First-principles data

Calculations on cubic CsHgCl3 [Pm-3m, no. 221] (-0.75% uniaxial strain parallel to [110]) with DFT-PBE (remark: without LO-TO splitting) yield a top optical phonon of 194 cm-1. With DFT-PBEsol, we obtain for KCdSb [P4/nmm] (-0.75% uniaxial strain along [110]) (remark: without LO-TO splitting) a top optical phonon of 144 cm-1. With PET-OMat-S (machine-learned potential), we obtain for monoclinic Sn3Ge3N8 [Pm, no. 6] (remark: doubtful: the cell isn't fully relaxed; without LO-TO splitting) a top optical phonon of 807 cm-1. With DFT-r2SCAN, we obtain for monoclinic caustic soda (remark: without LO-TO splitting) a top optical phonon of 3806 cm-1. Calculations on MgCdZn2O4 [Amm2] with MACE-MPA-0+D3(BJ) (machine-learned potential) (remark: without LO-TO splitting) yield a top optical phonon of 565 cm-1. With DFT-PBE, we obtain for CrTa [Cmmm] (remark: without LO-TO splitting) a top optical phonon of 232 cm-1. Calculations on SnSi7C8 [P3m1] with PET-MAD-S 1.6 (machine-learned potential) (remark: without LO-TO splitting) yield a top optical phonon of 923 cm-1. With CHGNet 0.3.0 (machine-learned potential), we obtain for diamond cubic elemental tin (remark: without LO-TO splitting) a top optical phonon of 137 cm-1. When Sn (diamond cubic (alpha-Sn), Fd-3m) is measured, the highest zone-centre phonon is 198 cm⁻¹ (film, 300 K, Raman spectroscopy). Calculations on Cs4ZnCl6 [Im-3m] with DFT-PBE (remark: without LO-TO splitting) yield a top optical phonon of 200 cm-1. Calculations on rhombohedral aluminium sulphide [R-3, no. 148] with DFT-r2SCAN (remark: without LO-TO splitting) yield a top optical phonon of 456 cm-1. With PET-OMat-S (machine-learned potential), we obtain for orthorhombic Fe-Pt-Ni compound Fe2PtNi [Pmm2, no. 25] (remark: without LO-TO splitting) a top optical phonon of 249 cm-1. Calculations on rhombohedral LaGaO3 [R-3c] (+1.5% biaxial strain in the (0001) plane, other dimensions held) with DFT-PBEsol (remark: without LO-TO splitting) yield a top optical phonon of 657 cm-1. Calculations on cubic Sc-Al compound ScAl2 [Fd-3m, no. 227] (lattice fixed to that of YAl2) with PET-OMat-S (machine-learned potential) (remark: without LO-TO splitting) yield a top optical phonon of 383 cm-1. With PBE+D3(BJ), we obtain for monoclinic SnSSe [P2/m, no. 10] (+2% uniaxial strain parallel to [001]) (remark: without LO-TO splitting) a top optical phonon of 298 cm-1. With PET-OMAD-S (machine-learned potential), we obtain for In2PAs [Pmn21] (remark: without LO-TO splitting) a top optical phonon of 317 cm-1. Calculations on monoclinic Pt-Pd-In compound PtPdIn2 [C2/m, no. 12] with PET-OMAD-S (machine-learned potential) (remark: without LO-TO splitting) yield a top optical phonon of 194 cm-1.